Computed values

We ran GLLB-SC on tetragonal ordered Sn0.1Si0.4Ge0.5 [#82] and found that its theoretical band gap is 0.95 eV.

When Co2PtAl4 [Cm] is calculated with DFT (r2SCAN), the theoretical band gap is 0.00 eV.

We ran HSE06@PBE on orthorhombic InF3 (indium fluoride) [#62] and found that its theoretical band gap is 5.41 eV. As measured, InF3 (R-3c) has a band gap of 8.2 eV.

We ran HSEsol on orthorhombic lithium palladium oxide Li2PdO2 [#71] (on the lattice of Li2CuO2) and found that its theoretical band gap is 3.19 eV.

When monoclinic C2GeMgN4 [#12] (on the lattice of MgSnC2N4) is calculated with DFT (PBE), the theoretical band gap is 1.09 eV.

When trigonal hafnium niobium aluminum carbide Hf3Nb3Al2C4 [#164] (-1.5% uniaxial strain along [0001]) is calculated with revPBE, the theoretical band gap is 0.00 eV.

When trigonal HfSiO4 (hafnium silicate) [#164] is calculated with HSE06@PBE, the theoretical band gap is 5.46 eV. In experiments on HfSiO4 (amorphous), the band gap is 6.0 eV.

We ran revPBE+D3(BJ) on tetragonal cesium lead tin iodide Cs2PbSnI6 [#83] (at 2 GPa) and found that its theoretical band gap is 0.29 eV. In experiments on CsPb0.5Sn0.5I3 (alloy, Pnma), the band gap is 1.34 eV (film, optical absorption).

When orthorhombic magnesium tin oxide MgSnO2 [#74] (Imma order) is calculated with HSEsol, the theoretical band gap is 2.51 eV.

When orthorhombic hafnium molybdenum nitride Hf3MoN4 [#65] is calculated with DFT (PBEsol), the theoretical band gap is 0.00 eV.

When tetragonal Al3As2Sb [#119] is calculated with PBE+D4, the theoretical band gap is 1.20 eV.

We ran DFT (PBE) on monoclinic ZrMo2O8 (zirconium molybdate) [#15] (+3% biaxial strain in the (010) plane, other dimensions held) and found that its theoretical band gap is 2.69 eV.